Calculated properties

[HSE] MnNi₂(001) surface (space group I4₁/amd), 10.8 Å thick layer: calculated bandgap = 0.00 eV
[PET-MAD-S 1.6+D3(BJ) (machine-learned potential)] Sb₄SeTe₅ (space group R3m): stiffness matrix element C44 = 23.71 GPa, ν (Hill average) = 0.257
[HSE12] chalcopyrite BeGeN₂(110) surface, 5.9 Å thick layer: VBM depth below vacuum = 7.01 eV
[N12] CuSn₄(101) surface (space group P4/nbm), 8.6 Å thick layer (remark: doubtful: it includes the strain energy of another functional's geometry): surface energy per unit area = 0.51 J m⁻²
[vdW-DF3-opt1] Zn₄SSe₂Te (space group Amm2): directionally averaged hole effective mass (harmonic mean) = 0.187 m_0
[HISS] Nb₂Pt(101) surface (space group I4/mcm), 10.0 Å thick layer: average DOS within approximately ±0.2 eV of the Fermi level = 0.724 states/eV per atom
[HSE] Mg2HfPt3 (space group P-3m1), neutral Pt-on-Hf antisite, 36-atom cell, from the pure elements (remark: doubtful: it includes the strain energy of another functional's geometry): energy of formation = 1.80 eV
[r²SCAN] Ni4Al, (001) film, about 7 Å thick, with In for the outermost Al (remark: doubtful: the cells may be in different spin or electronic states, so their differences needn't come from the stated change): average DOS within approximately ±0.2 eV of the Fermi level = 1.068 states/eV per atom, spin polarisation in the vicinity of the Fermi level = -59.68 %, largest on-site spin moment = 0.552 μB
[GGA-PBEsol] CdZn3S2Te2 (space group Cm): a = 28.04 Å, unit-cell parameter b = 4.100 Å, cell length c = 7.136 Å
[MACE-MPA-0+D3(BJ) (machine-learned potential)] Zn2SbPI2 (space group Pm): atomic volume = 29.6 Å³/atom
[RS-DDH] Na2CdSnTe4 (space group I-4), Bi substituting for Sn, 1 in 4: calculated largest energy gap near the Fermi level = 0.850 eV, calculated highest occupied to lowest unoccupied eigenvalue gap = 0.767 eV, total spin moment per cell = 1 μB, largest on-site spin moment = 0.142 μB
[GGA-PBEsol] HfTiTe₄ (space group Imma), Hf-site Sc, 1/4 substitution: substitutional energy = -0.57 eV
[GGA-PBEsol] Pt4AgCu5, (101) film, about 8 Å thick ({501} on the underlying tetragonal axes), with Ru for the outermost Cu: total magnetic moment per atom = 0.04 μB per atom
[HSE03] IrIn(010) surface (space group C2/m), 8.9 Å thick layer (remark: doubtful: it includes the strain energy of another functional's geometry): surface energy per unit area = 1.33 J m⁻²
[M05] InGa₄N₅ (space group Cm): calculated largest energy gap near the Fermi level = 3.228 eV, calculated highest occupied to lowest unoccupied eigenvalue gap = 3.228 eV; vs observed: InGa4N5 (alloy, P63mc): band gap 2.58 eV (film, 51 nm, band-edge photoluminescence peak)
[r²SCAN] ScVAu₄ (space group P4/mmm): average DOS within approximately ±0.4 eV of the Fermi level = 0.461 states/eV per atom, spin polarisation in the vicinity of the Fermi level = 30.62 %, largest on-site spin moment = 2.123 μB